Simulation summary

Crystal  Symmetry  System  Method  Remark  Highest zone-center phonon frequency [cm-1]  measured
CLi  No. 71  -2.4% equibiaxial strain in (001)  DFT (PBEsol)  without LO-TO splitting  1905  unstrained CLi (Immm): highest zone-centre phonon 1872 cm⁻¹ (powder, Raman at room temperature)